First-principles data

According to HSE06@PBE, the yttrium tantalum oxide Y3TaO7 [No. 20] (+1% strain applied along the [010] axis) has a calculated energy band gap of 5.5 eV.

According to r2SCAN0, Mg2AsI [No. 156] has a calculated energy band gap of 3.4 eV.

According to DFT (LDA), NiCu2Al intermetallic [No. 10] (-1% isotropic strain within the (001) plane) has a calculated energy band gap of 0.0 eV.

At the DFT (LDA) level, the manganese boride MnB2 [No. 191] (biaxially strained by +1.6% in the (0001) plane, cell otherwise fixed) shows a calculated energy band gap of 0.0 eV. Measurements on unstrained MnB2 (P6/mmm) find a band gap of 0 eV (a metal, no gap).

According to rVV10, rutile HfO2 [P42/mnm] has a calculated energy band gap of 3.9 eV. Measurements on HfO2 (amorphous) find a band gap of 5.7 eV (electron energy loss spectroscopy).

According to revPBE, V2Sn2S7Se [No. 8] (magnetic ordering: ferromagnetic) has a calculated energy band gap of 0.0 eV.

According to DFT (r2SCAN), GaAl5Sb3As3 [No. 156] has a calculated energy band gap of 0.3 eV.

According to revPBE, BaSrZr2O6 [Amm2] (started as Cm) has a calculated energy band gap of 3.3 eV.

At the GW (G0W0@PBE) level, ilmenite-type LiAsO3 [No. 148] (-0.8% isotropic strain within the (0001) plane) shows a calculated energy band gap of 6.3 eV.

At the hybrid DFT (HSE06) level, MgHgZnS3 [P3m1] shows a calculated energy band gap of 2.0 eV.

At the DFT (PBEsol) level, the cadmium hafnium titanium oxide Cd2HfTiO6 [No. 146] shows a calculated energy band gap of 2.1 eV.

According to DFT (PBE), the zinc selenide ZnSe [No. 186] (keeping the ZnS lattice) has a calculated energy band gap of 1.9 eV. In the lab, unstrained ZnSe (wurtzite, P63mc) shows a band gap of 2.8 eV (0 K, direct).

At the DFT (r2SCAN) level, CdSiP2 [P3m1] shows a calculated energy band gap of 0.0 eV. Experimentally, CdSiP2 (chalcopyrite, I-42d) has a band gap of 2.2 eV (298 K).

According to rev-vdW-DF2, ordered W0.5Mo0.5Te2 [No. 164] has a calculated energy band gap of 0.7 eV.

According to DFT (r2SCAN), In6PSb5 [No. 115] has a calculated energy band gap of 0.0 eV.

At the DFT (PBEsol) level, LiIrGa2 intermetallic [No. 225] (-1.5% isotropic strain within the (001) plane) shows a calculated energy band gap of 0.0 eV. In the lab, unstrained LiIrGa2 (Fm-3m) shows a band gap of 0 eV (a metal, no gap).

According to GLLB-SC, the gallium aluminum phosphide Ga5AlP6 [No. 156] has a calculated energy band gap of 2.3 eV.

At the optB88-vdW level, the calcium lanthanum aluminum oxide CaLaAlO4 [No. 107] (+1% isotropic strain within the (110) plane) shows a calculated energy band gap of 3.0 eV.

At the HSE06@PBE level, GaAl5As6 [P3m1] shows a calculated energy band gap of 1.9 eV.

At the DFT (PBEsol) level, Sn2GeSiO8 [No. 65] (-1% isotropic strain within the (010) plane) shows a calculated energy band gap of 1.7 eV.

According to HSE06@PBE, 14H-SiC (-3% isotropic strain within the (10-10) plane) has a calculated energy band gap of 2.5 eV. Experiment gives unstrained SiC (4H, P63mc) a band gap of 3.28 eV.

According to rVV10, ottemannite Sn2S3 [No. 62] (biaxially strained by +3% in the (010) plane, cell otherwise fixed) has a calculated energy band gap of 0.7 eV. Experimentally, unstrained Sn2S3 (Pnma) has a band gap of 1.1 eV (single crystal, XPS and inverse photoemission).

According to DFT (PBEsol), the hafnium zirconium tantalum silicide Hf4ZrTa5Si6 [No. 143] (+2.4% isotropic strain within the (0001) plane) has a calculated energy band gap of 0.0 eV.

According to DFT (r2SCAN), ordered CdS0.5Se0.5 [No. 31] (under +2.4% shear between [100] and [010]) has a calculated energy band gap of 1.4 eV.

At the DFT (PBEsol) level, PbZnTe2 [R-3m] (on the lattice of SnZnTe2) shows a calculated energy band gap of 0.0 eV.

At the PBE+D3(BJ) level, InAl5N3As3 [No. 156] (under 6 GPa pressure) shows a calculated energy band gap of 0.0 eV.

At the hybrid DFT (HSE06) level, InScZnO4 [R3m] (-3% uniaxial strain along [1-100]) shows a calculated energy band gap of 3.4 eV.

According to AM05, HfZrTi2Si8 [Amm2] (-2% biaxial strain in the (001) plane) has a calculated energy band gap of 0.0 eV.

According to PBE0@PBE, the indium aluminum oxide InAlO3 [No. 146] has a calculated energy band gap of 4.8 eV.

According to GW (G0W0@LDA), SnSiO4 [F-43m] has a calculated energy band gap of 6.2 eV.

According to HSE06@PBE, SbSI [No. 11] (-0.5% strain applied along the [100] axis) has a calculated energy band gap of 2.0 eV. Experimentally, unstrained SbSI (paraelectric orthorhombic Pnma) has a band gap of 1.89 eV (single crystal, 300 K, optical absorption spectroscopy).

At the DFT (PBEsol) level, V6CoNi intermetallic [No. 200] shows a calculated energy band gap of 0.0 eV.